Calculated properties

1. sulvanite Cu3NbS4 in P-43m: revTPSS formation energy -0.5 eV/atom
2. orthorhombic cerium tritelluride in Cmcm, no. 63: DFT-LDA formation energy -1.0 eV/atom
3. GdB6 in Pm-3m: revPBE formation energy -0.5 eV/atom
4. rhombohedral titanium trifluoride: PBE0 formation energy -3.7 eV/atom; vs experimental value: formation enthalpy = -335.2 kcal/mol, or -3.634 eV/atom (298 K)
5. tetragonal Na2MnGe2Se6 in I4/mcm, no. 140: vdW-DF2 formation energy -0.6 eV/atom
6. long-period superstructure epsilon-Cu3Sn: r2SCAN, corrected for spin-orbit coupling formation energy 0.0 eV/atom; vs experimental value: Cu3Sn (phase not stated): formation enthalpy = -8 kcal/mol (298 K)
7. monoclinic Pb4(BO3)2(SO4) in P21/c, no. 14: vdW-DF3-opt2 formation energy -1.8 eV/atom
8. C16 Zr2Ni: revTPSS formation energy -0.3 eV/atom; vs experimental value: formation enthalpy = -93.5 kJ/mol (by direct synthesis calorimetry)